1. trigonal K₃ScV₂O₈ (space group P-3m1): HSE06 theoretical bandgap energy 4.71 eV
2. cubic Ho₃InN (space group Pm-3m): r²SCAN+rVV10 (remark: 4f moments left out) magnetic moment 0.00 μ_B/atom
3. orthorhombic scandium niobate (space group Cmcm): G0W0 with spin-orbit coupling theoretical bandgap energy 4.12 eV [observed: ScNbO4 (monoclinic wolframite-type, P2/c): band gap 4.8 eV (powder, UV-vis diffuse reflectance)]
4. rhombohedral HoAu₃Al₇ (space group R-3c), (10-10) facet: PBEsol vacuum work function 4.18 eV
5. Ba2Pd (space group Pnma): PBEsol frequency of the lowest Γ-point optical mode 24 cm^-1, highest Γ-point phonon frequency without LO–TO splitting 97 cm^-1, ν(Ba) for oscillation in unison with its own images 67.6 cm^-1
6. MnFeCo2 (space group Fm-3m), (331) surface: r2SCAN vacuum work function 4.32 eV
7. NdScO3 (space group Pnma), gap: own, wavelength: 228, period: 118, width: 35, height: 177: Meep, on r²SCAN WGP ER (λ = 228 nm) 9.1 dB, wire-grid transmission for the passed polarisation at 228 nm 24 %
8. monoclinic BaSF (space group C2/m): r2SCAN E_f -2.94 eV atom⁻¹
9. thortveitite-type Sc2Ge2O7 (space group C2/m): r²SCAN0 mean atomic volume 12.3 Å3/atom
10. CdSn2As2 (space group R-3m): r2SCAN shear modulus 23 GPa, Young's modulus 61 GPa
11. orthorhombic La₅RhGa₂ (space group Pbam): r²SCAN+rVV10 E_f -0.58 eV atom⁻¹
12. orthorhombic Cu₂SiSe₂S (space group Cmc2₁): r2SCAN theoretical bandgap energy 1.11 eV